Computed values

MACE-MPA-0 (machine-learned potential) run on Al2 Ca1 Si2 in P-3m1, no. 164, Fe_Al, 1 out of 12 finished: substitution energy = 0.60 eV
DFT-PBE run on Al1 B1 N2(11-20) surface in P3m1, no. 156, 8.6 Å slab finished: surface formation energy = 0.93 J/m^2
PBE+D3(BJ) run on Bi2 S1 Te2 in R-3m, no. 166, nanosheet, 1-layer finished: EA = 4.41 eV
DFT (LDA) run on Bi2 Ge1 Te4 in R3m, no. 160, neutral Ge_Bi (site 2 of 2), calculated in a cell of 28 atoms finished: calculated widest gap in the density of states around E_F = 0.390 eV, calculated gap between the highest occupied and lowest unoccupied levels = 0.000 eV; vs measured: undoped Bi2 Ge1 Te4 (R-3m): band gap = 0.2 eV (0 K)
DFT-PBEsol run on O6 Sn1 Sr2 Zr1 in C2/m, no. 12 finished: atomic volume = 13.5 Å3/atom
DFT-PBEsol run on S1 Se1 W1 in P3m1, no. 156, nanosheet, 1-layer finished: calculated minimum direct band gap = 1.806 eV; vs measured: S1 Se1 W1 (alloy, P63/mmc): optical gap = 1.77 eV (1 layer, micro-photoluminescence peak)
rSCAN run on rutile GeO2 in P42/mnm, (001) surface, 7.2 Å film finished: ionization potential (IP) = 7.47 eV
DFT-PBEsol run on LiI in Fm-3m finished: formation energy from the elements = -1.38 eV atom⁻¹; vs measured: formation enthalpy = -270.3 kJ/mol (cubic, 298 K)
r2SCAN+D3(BJ) run on Mo2 Nb1 Ta2 W1(010) surface in Cmm2, no. 35, 6.9 Å slab finished: workfunction = 4.81 eV
DFT (LDA) run on Ni1 Ru3(110) surface in Cmc21, no. 36, 4.5 Å slab finished: workfunction = 4.88 eV
DFT-r2SCAN run on C6 Si5 Ti1 in P3m1, no. 156, neutral V_Si (site 2 of 5), relative to the pure elements, supercell of 48 atoms (remark: doubtful: it includes the strain energy of another functional's geometry) finished: formation energy E_f = 6.92 eV
revTPSS run on Cd2 S1 Se1 in Pmn21, no. 31 (remark: doubtful: it includes the strain energy of another functional's geometry) finished: formation energy from the elements = -0.55 eV atom⁻¹
DFT-PBE run on Au7 Cu1 in Fm-3m, no. 225 finished: Poisson's ratio from the Hill-averaged bulk and shear moduli = 0.413
DFT (LDA) run on Sb4 Se3 Te3 in Cm, no. 8, nanosheet, 2L (remark: doubtful) finished: EA = 5.03 eV
HSE06@PBE run on Al1 In1 P1 Sb1(11-20) surface in R3m, no. 160, 10.8 Å slab finished: calculated bandgap = 1.39 eV
DFT-r2SCAN run on Ba2 Cs1 I2 P1 in P-6m2, no. 187, S_I, 1 out of 8 finished: calculated widest gap in the density of states around E_F = 1.571 eV, calculated gap between the highest occupied and lowest unoccupied levels = 0.000 eV